{"formula": "RhPdAs", "sg": "P-62m", "case": "uniaxial strain ∥ [0001]: +1%", "xc": "r2SCAN meta-GGA", "volume [Å³ per atom]": 14.9}
{"formula": "In4Cd3", "sg": "R-3m", "case": "at 1.5 GPa", "xc": "DFT-LDA", "volume [Å³ per atom]": 22.6}
{"formula": "NaLiRaSnSe4", "sg": "I-4", "xc": "HSE06 hybrid DFT", "volume [Å³ per atom]": 29.4}
{"formula": "Cs6OSe2", "sg": "P-3m1", "case": "at 0.5 GPa", "xc": "DFT (PBEsol)", "volume [Å³ per atom]": 36.0}
{"formula": "Pb3Te4", "sg": "C2/m", "xc": "vdW-DF2", "volume [Å³ per atom]": 41.2}
{"formula": "Ca2SnO4", "sg": "Pbam", "case": "(010) plane strained biaxially by -1.5%", "experiment": "unstrained Ca2SnO4 (Pbam): volume 13.02 Å³/atom (diffraction)", "xc": "MS-B86bl", "volume [Å³ per atom]": 13.3}
{"formula": "LiCuZnHfS4", "sg": "P222", "case": "-1% uniaxial strain along [010]", "xc": "DFT (PBEsol)", "volume [Å³ per atom]": 19.9}
{"formula": "ordered PbSe0.5S1.5", "sg": "Fmm2", "xc": "HSE06 hybrid DFT", "volume [Å³ per atom]": 24.5}
{"formula": "Nb2MoAl12", "sg": "Cm", "xc": "r2SCAN meta-GGA", "volume [Å³ per atom]": 16.5}
{"formula": "K5AuAs2", "sg": "R-3m", "experiment": "K5AuAs2 (P63/mmc): volume 34.15 Å³/atom (diffraction)", "xc": "r2SCAN meta-GGA", "volume [Å³ per atom]": 31.7}
{"formula": "ordered SrIn0.75Al0.25", "sg": "Pmm2", "xc": "BEEF-vdW", "volume [Å³ per atom]": 35.5}
{"formula": "Zn2Pd3Pt3", "sg": "Pmmm", "xc": "SevenNet-0 (machine-learned potential)", "volume [Å³ per atom]": 15.2}